r²SCAN+rVV10 predicts that Al₂O₆SnTi (P3̄) has a magnetic moment of 0.00 μB per atom. r²SCAN+rVV10 gives Mg3SbAs (R3m) a ΔEf of -0.61 eV atom⁻¹. r2SCAN predicts that trisodium phosphate (Na₃PO₄) (P4̄2₁c) has a theoretical E_gap of 5.10 eV. LDA predicts that antifluorite AsRh₂ (compare: elements) has a LDA-calculated energy gap of 0.00 eV. r²SCAN+rVV10 predicts that BiIrSe (P213) has a V/N of 21.0 A^3/atom. PBE predicts that Cs2CaH4 (I4/mmm) has a V/N of 23.8 A^3/atom. r²SCAN+U gives Ba2BeUO6 (Fm-3m) a ΔEf of -3.07 eV atom⁻¹. r2SCAN gives CuLiMnS₂ (I2₁2₁2₁) a ΔEf of -0.94 eV atom⁻¹. r2SCAN gives GdPt2Ge2 (I4/mmm) a maximum local magnetic moment of 7.11 Bohr magnetons, a μ_0M_s of 0.00 T, a Fermi-level spin polarization magnitude of 0.0 % and a lowest energy among non-FM spin configurations, referenced to FM of -5 meV per magnetic atom. r2SCAN predicts that half-Heusler AuScSn has a V/N of 22.5 A^3/atom. In experiments on it, the volume is 22.04 Å³/atom (diffraction). r²SCAN+rVV10 gives Cs₂CuO₂ (Immm) a maximum local magnetic moment of 0.53 Bohr magnetons, a μ_0M_s of 0.00 T and a lowest energy among non-FM spin configurations, referenced to FM of -16.7 meV per magnetic atom. r²SCAN0 predicts that potassium hexafluorophosphate (KPF₆) (R3̄m) has a magnetic moment of 0.00 μB per atom. an independent-particle absorption spectrum (r²SCAN, shifted to G0W0's gap) predicts that rubidium zirconate (Rb₂ZrO₃) (Cmc2₁) (gap: G0W0, wavelength: 589, thickness: 500) has a refractive index at a wavelength of 589 nm of 1.74 and a double refraction for 589 nm light of 0.055. r²SCAN+D4 predicts that F₆OSi₂ (C2/m) has a V/N of 14.2 A^3/atom. r²SCAN+rVV10 predicts that Be₄Na₂P₂Si (I4/mmm) has a crystallographic density Dx of 2.19 g/cm^3, a formation energy with respect to competing phases of 101 meV per atom and a cohesion energy of 3.59 eV atom⁻¹. PBE predicts that F₆LiMnV (P312) has a crystallographic density Dx of 3.62 g/cm^3, a formation energy with respect to competing phases of 26 meV per atom and a cohesion energy of 4.67 eV atom⁻¹. Measurements on F6LiMnV (trigonal, LiMnGaF6 type, P321) find a density of 3.705 g/cm³ (X-ray density).